First-principles data

zinc-blende HgSe in #216, biaxially strained by +0.75% in the (001) plane by PET-OMAD-S (machine-learned potential) => volume per atom 28.9 Å3/atom; vs experiment: unstrained HgSe (F-43m): volume 27.98 Å³/atom (diffraction)
cubic ZrO<sub>2</sub> in #225 by GGA-PBE => B<sub>0</sub> 236 GPa; vs experiment: ZrO2 (cubic, Fm-3m): bulk modulus 239 GPa (film, nanostructure, nanocrystalline, 5-10 nm grains, stabilizer-free, derived from indentation, nanoindentation)
WGeSi in #8 by PET-OMat-S (machine-learned potential) (remark: without LO-TO splitting) => ω<sub>max</sub>(Γ) 394 cm^-1
CrSe in P63/mmc by WC (remark: not the ground state) => density of states within about 0.2 eV of the Fermi energy 0.725 states/eV per atom, mean Fermi velocity ⟨v<sub>F</sub>⟩ 3.358 10⁵ m/s, spin polarisation in the vicinity of the Fermi level 44.12 %, maximum spin magnetic moment on a single atom 2.904 Bohr magnetons; vs experiment: ordered moment 2.9 μB (powder, for Cr, in the basal plane, neutron diffraction)
IrCuAl<sub>2</sub> in #123, biaxially strained by -1% in the (100) plane by GGA-PBEsol => density of states within about 0.2 eV of the Fermi energy 0.290 states/eV per atom
MnFe<sub>2</sub>Pt<sub>4</sub>Ni<sub>5</sub> in #47 by GGA-PBEsol => ΔE<sub>f</sub> -0.18 eV atom⁻¹
W<sub>3</sub>ZrS<sub>4</sub>Se<sub>4</sub> in #187, biaxially strained by +1.2% in the (0001) plane by PBE+D3(BJ) => lattice constant a 3.317 Å, length of lattice vector c 24.91 Å, density ρ 7.602 g/cm^3, mean nearest-neighbour distance 2.518 Å, shortest W–neighbor distance in the first coordination shell 2.445 Å, longest W bond length in the first coordination shell 2.542 Å
In3GaN4 in Pm, +0.75% biaxial strain in the (001) plane by GFN1-xTB (tight binding) => strain energy E<sub>s</sub> 0.798 meV per atom, avg. in-plane stress (+ = tension) 1.043 GPa
NbVSe<sub>4</sub> in #187, in the unit cell of NbVS<sub>4</sub> by PBE+D3(BJ) => calculated band gap E<sub>g</sub> 0.00 eV
Li2SeP in R-3m, on the lattice of Ag2SeP by GGA-PBEsol => density of states within about 0.2 eV of the Fermi energy 0.735 states/eV per atom, mean Fermi velocity ⟨v<sub>F</sub>⟩ 4.257 10⁵ m/s
RbAgO in #129 by PBE0@PBE => calculated smallest direct gap 2.713 eV
YInAlGaO<sub>6</sub> in #146, biaxially strained by +1% in the (0001) plane by PET-OMat-S (machine-learned potential) => strain energy E<sub>s</sub> 2.731 meV per atom, avg. in-plane stress (+ = tension) 3.870 GPa
PtNiSi<sub>2</sub> in #31, +3.38% shear, axes [010] and [100] by GGA-PBE => density of states within about 0.2 eV of the Fermi energy 0.295 states/eV per atom, strain energy E<sub>s</sub> 3.876 meV per atom, shear stress σ<sub>s</sub> 2.637 GPa
HfSeO, sheet, +2% biaxial strain in its plane by GGA-PBEsol (remark: without LO-TO splitting) => ω<sub>max</sub>(Γ) 436 cm^-1
GeTi<sub>2</sub>O<sub>6</sub> in #5 by MACE-MPA-0+D3(BJ) (machine-learned potential) (remark: without LO-TO splitting) => ω<sub>max</sub>(Γ) 872 cm^-1
Mn in Im-3m by RPBE (remark: not the ground state; doubtful: the cell isn't fully relaxed) => B<sub>0</sub> 244 GPa; vs experiment: Mn (I-43m): bulk modulus 131 GPa (powder, X-ray diffraction in a diamond anvil cell to 42 GPa)
rock-salt CsBr in Fm-3m, -3% biaxial strain in the (001) plane by MACE-MPA-0 (machine-learned potential) (remark: without LO-TO splitting) => ω<sub>max</sub>(Γ) 91 cm^-1; vs experiment: unstrained CsBr (Pm-3m): highest zone-centre phonon 76.39 cm⁻¹ (measured phonon dispersion)
Mn3CuF8 in P2/m by GGA-PBEsol => volume per atom 12.3 Å3/atom
IrCoAl<sub>2</sub> in #123 by GGA-PBEsol => volume per atom 12.4 Å3/atom
LaAsO<sub>4</sub> in #36 by GGA-PBE (remark: doubtful) => harmonic average of the effective mass of holes over crystal directions 2.946 m_e
Ga<sub>4</sub>NAs<sub>3</sub> in #65, pressurized to 8 GPa by MACE-MPA-0 (machine-learned potential) => volume per atom 15.5 Å3/atom
rock-salt CdS in Fm-3m by DFT-LDA => volume per atom 19.2 Å3/atom; vs experiment: CdS (F-43m): volume 24.81 Å³/atom (diffraction)
Ti<sub>2</sub>Ni<sub>2</sub>GeSi in #11, biaxially strained by +1% in the (010) plane by PET-OMat-S (machine-learned potential) => volume per atom 13.7 Å3/atom
InScO3 in R32 by GGA-PBEsol => lowest zone-centre optic mode frequency (negative when imaginary) 156.1 cm^-1
Pd<sub>3</sub>NiSb<sub>12</sub> in #148 by GGA-PBE => lattice constant a 13.39 Å, length of lattice vector c 8.242 Å
CaZrPd<sub>4</sub>P<sub>4</sub> in #12 by LAK => density of states within about 0.2 eV of the Fermi energy 0.300 states/eV per atom
ZrSnGe<sub>4</sub>Si<sub>2</sub>O<sub>16</sub> in #8, under uniaxial strain of -2.4% in the [001] direction, other dimensions fixed by GGA-PBEsol => calculated smallest direct gap 2.357 eV
NaAu<sub>2</sub>N in #123, in the unit cell of AgAu<sub>2</sub>N by GGA-PBEsol => mean nearest-neighbour distance 2.111 Å, mean distance between the sodium site and the 2 closest atoms 2.166 Å
Cd<sub>3</sub>SeTe<sub>2</sub> in #156 by PBE+D3 => lowest zone-centre optic mode frequency (negative when imaginary) 24.13 cm^-1
SnSi4C5 in Imm2, +1% biaxial strain in the (001) plane, other dimensions held by mBJ (remark: doubtful) => m<sub>e</sub>* 0.33 m_e
SnZrS<sub>4</sub> in #164 by HSEsol => calculated band gap E<sub>g</sub> 1.47 eV
Sn<sub>2</sub>Si<sub>3</sub>C<sub>2</sub>Ge<sub>3</sub> in #160, biaxially strained by -2.4% in the (0001) plane by GGA-PBE => density of states within about 0.2 eV of the Fermi energy 0.200 states/eV per atom, strain energy E<sub>s</sub> 12.47 meV per atom, avg. in-plane stress (+ = tension) -3.741 GPa